- SbGaO2S in P4mm: MACE-MPA-0 (machine-learned potential) enthalpy of formation -1.3 eV/atom
- kesterite MgCu$_{2}$SnSe$_{4}$: r²SCAN lowest optical-branch frequency at the BZ center (negative for an imaginary mode) 59.05 1/cm
- YNbO$_{4}$ in P2/c, monoclinic, at p = 2.5 GPa: r²SCAN static k value 16
- Au$_{2}$In$_{3}$ in P-3m1, trigonal: r2SCAN+SOC V/N 23 Å^3/atom
- SrO$_{2}$ in C2/c, monoclinic, under biaxial strain of -1.5% in the (001) plane: HSE calculated direct gap E$_{g}$,dir 5.453 eV
- YCo4Ga in F-43m, -3% uniaxial strain along [001]: LDA+SOC density of states N(E) averaged over approximately E$_{F}$ ± 0.2 eV 1.521 states/eV per atom, largest on-site spin moment 1.050 μB, largest orbital moment magnitude on any atom 0.088 μB [measured: unstrained YCo4Ga (alloy, P6/mmm): ordered moment = 1.6 μB (for Co, 2 K, powder neutron diffraction)]
- MgCdGe$_{2}$Bi$_{2}$As$_{2}$ in C2, monoclinic: r²SCAN (remark: doubtful: it includes the strain energy of another functional's geometry) mixing energy relative to MgCdGe$_{2}$As$_{4}$ and MgCdGe$_{2}$Bi$_{4}$ in the I-4 structure 35.57 meV atom⁻¹
- Ag2PbSe2Te in Cmc21: LDA density of states N(E) averaged over approximately E$_{F}$ ± 0.4 eV 0.428 states/eV per atom
- ScCu$_{4}$Al in F-43m, cubic: HSE (remark: without LO-TO splitting) ω$_{max}$(Γ) 325 1/cm
- SrLaAuSTe$_{2}$ in Cmcm, orthorhombic, under biaxial strain of -0.8% in the (001) plane: PET-OMat-S (machine-learned potential) E$_{strain}$ 0.995 meV atom⁻¹, average in-plane normal stress (+ tensile, − compressive) -0.684 GPa
- rock-salt PbTe in Fm-3m, cubic: PET-OMAD-S (machine-learned potential) V/N 33 Å^3/atom [measured: volume = 33.73 Å³/atom (diffraction)]
- Cu$_{2}$CrS$_{4}$ in P-42m, tetragonal, under biaxial strain of +1% in the (001) plane: r2SCAN+rVV10 cell length a 5.259 Å, length of lattice vector c 5.097 Å, volumetric mass density 3.620 g/cm^3, average nearest-neighbor distance 2.163 Å, smallest first-neighbour distance of chromium 2.126 Å, distance from Cr to its farthest first-shell neighbor 2.126 Å
- LiPtAl2 in Fm-3m: HISS calculated E$_{g}$ 0.0 eV
- RuPt$_{3}$ in Pmmm, orthorhombic: GGA-PBEsol density of states N(E) averaged over approximately E$_{F}$ ± 0.2 eV 1.303 states/eV per atom, average Fermi velocity 3.428 10⁵ m/s, Drude ħω_p (rms average over x, y and z) 6.466 eV, ρ × λ (directional average) 5.504 10⁻¹⁶ Ω m²
- Pt$_{3}$InSb in P-6m2, hexagonal: HSE (remark: doubtful: the cell is unstable against strain in DFT) c$_{11}$ 175.1 GPa, c$_{12}$ 216.8 GPa, c$_{13}$ 93.98 GPa, c$_{33}$ 291.4 GPa, c$_{44}$ 21.89 GPa
- BN in P-6m2, -3% uniaxial strain along [1-100]: r2SCAN+rVV10 lowest optical-branch frequency at the BZ center (negative for an imaginary mode) 47.04 1/cm